DFT results

[DFT (r2SCAN)] Ba3SiO [Pnma]: calculated band gap = 0.50 eV; vs measured: band gap = 0.62 eV (orthorhombic inverse perovskite, ceramic, 300 K, diffuse reflectance)
[r²SCAN+U] Zn3VO5 [P-1]: calculated band gap = 1.35 eV
[hybrid DFT (HSE06)] LaCe2YO6 [P3m1]: calculated band gap = 2.81 eV
[DFT (r2SCAN)] Ba3Sb2P4 [P21/c]: calculated band gap = 0.62 eV
[DD-r²SCANH] MgSiO3 [R32]: calculated band gap = 9.27 eV; vs measured: MgSiO3 (enstatite, Pbca): band gap = 8.8 eV (300 K, normal-incidence specular reflectance)
[hybrid DFT (HSE06)] Bi2Se3 [R-3c]: calculated band gap = 1.03 eV; vs measured: Bi2Se3 (tetradymite, R-3m): band gap = 0.27 eV (298 K)
[hybrid DFT (HSE06)] Al2CS [P-3m1]: calculated band gap = 3.36 eV
[r²SCAN+U] Mn4O5(OH)3 [Pm]: calculated band gap = 1.13 eV
[DFT (r2SCAN)] Ga4Ge3 [Pm]: calculated band gap = 0.00 eV
[r²SCAN+rVV10] Fe2RuP4 [Pmn21]: calculated band gap = 0.00 eV
[hybrid DFT (HSE06)] KNbMoO6 [P4bm]: calculated band gap = 1.71 eV
[DFT (r2SCAN)] TiCo8 [I4/mmm]: calculated band gap = 0.00 eV
[r²SCAN+rVV10] CuSeS3 [C2]: calculated band gap = 0.26 eV
[DFT (r2SCAN)] NiWN2 [P63/mmc]: calculated band gap = 0.00 eV
[hybrid DFT (HSE06)] BaCaBe4P4 [Cmmm]: calculated band gap = 1.25 eV
[r²SCAN+rVV10] Mg3Sb2As4 [Cm]: calculated band gap = 0.00 eV